Compound  Space group  Theory  Remark  Maximum zone-center phonon frequency (no LO-TO splitting) [cm⁻¹]  lab value
dicalcium cuprate  No. 71  r2SCAN+U  without LO-TO splitting  675  highest zone-centre phonon 670 cm⁻¹ (powder, FTIR transmission)
HgTeO₄  No. 13  HSEsol  without LO-TO splitting  813  -
Li₄V₇O₁₂  No. 12  r2SCAN+U  without LO-TO splitting  594  -
alpha-strontium metasilicate  No. 15  hybrid DFT (HSE06)  without LO-TO splitting  1156  -
Ge₁₉Sb₄I₄  No. 218  r2SCAN0  without LO-TO splitting  288  -
BaHo₂NiO₅  No. 71  r2SCAN+U  without LO-TO splitting  787  -
Cu₂CdO₄  No. 88  r2SCANh  without LO-TO splitting  710  -
Na₂Ca₃I₈  No. 166  hybrid DFT (HSE06)  without LO-TO splitting  209  -
KZrSnF₇  No. 62  PBE0  without LO-TO splitting  580  -
π-erbium orthoborate  -  r2SCANh  without LO-TO splitting  1238  -
Hg3GeO4  P1  r2SCANh  without LO-TO splitting  819  -
ordered Mg₀.₅Hg₀.₅Te  No. 160  r2SCANh  without LO-TO splitting  244  -